| compound | space group | theory | volume by the RPA [Å³ per atom] | measured |
|---|---|---|---|---|
| UIr2 | P6_3/mmc | the RPA on the volume (on r²SCAN's orbitals) | 17.14 | UIr2 (Fd-3m): volume = 17.64 Å³/atom (diffraction) |
| La5Al12 | I-4m2 | the RPA on the volume (on r²SCAN's orbitals) | 23.87 | - |
| MgSO3·5H2O | P-1 | the RPA on the volume (on r²SCAN's orbitals) | 8.80 | - |
| La3AcAl4O12 | I4/mmm | the RPA on the volume (on r²SCAN's orbitals) | 11.03 | - |